Calculated properties

When Al3MgGeN5 (space group P-421m) is calculated with r²SCAN, the theoretical minimum direct energy gap is 3.99 eV.
We ran HSE06 on GaHgTe2I (space group Cm) and found that its theoretical minimum direct energy gap is 1.70 eV and its theoretical band-gap energy (incl. SOC) is 1.47 eV.
We ran r²SCAN on Ca3Y2Sb4 (space group P21/c) and found that its theoretical minimum direct energy gap is 0.49 eV.
We ran HSE06 on IrMg3O6 (space group R-3) and found that its theoretical minimum direct energy gap is 1.94 eV.
When Hf2N2S (space group P-3m1) is calculated with r2SCANh, the theoretical minimum direct energy gap is 2.97 eV, the theoretical band-gap energy (incl. SOC) is 1.78 eV, the mass density is 9.75 g/cm³ and the E_compound − E_competing phases is 15 meV/atom.
When MnMgBaN2 (space group P4/nmm) is calculated with HSE06, the theoretical minimum direct energy gap is 0.82 eV.
When Ag2Cs12S5 (space group I4/mmm) is calculated with HSE06, the theoretical minimum direct energy gap is 1.51 eV and the theoretical band-gap energy (incl. SOC) is 1.51 eV.
When V2ZrO6 (space group Pbca) is calculated with r2SCAN+U+rVV10, the theoretical minimum direct energy gap is 1.65 eV.
We ran HSE06 on Cu2SiS3 (space group Cmc21) and found that its theoretical minimum direct energy gap is 2.63 eV. In the lab, Cu2SiS3 (Cc) shows a band gap of 2.56 eV (powder).
When pyrochlore Ru2Cd2O7 is calculated with HSE06, the theoretical minimum direct energy gap is 1.54 eV.
We ran HSE06 on NO2 (space group Pnma) and found that its theoretical minimum direct energy gap is 3.03 eV.
When SrCaGe (space group Pnma) is calculated with HSE06, the theoretical minimum direct energy gap is 0.88 eV and the theoretical band-gap energy (incl. SOC) is 0.86 eV.
We ran HSE06 on RuNaO3 (space group Pnma) and found that its theoretical minimum direct energy gap is 1.44 eV, its mass density is 5.41 g/cm³ and its E_compound − E_competing phases is 61 meV/atom.
When LaAlO3 (space group C2/c) is calculated with r²SCAN, the theoretical minimum direct energy gap is 5.29 eV. Experiment gives LaAlO3 (R-3c) a band gap of 5.6 eV (single crystal, optical measurement).
We ran r2SCAN+rVV10 on Sc2S3 (space group Pbcn) and found that its theoretical minimum direct energy gap is 1.73 eV. Experiment gives Sc2S3 (Fddd) a band gap of 2.8 eV.
We ran HSE06 on ZrSe2S (space group Pnma) and found that its theoretical minimum direct energy gap is 1.49 eV.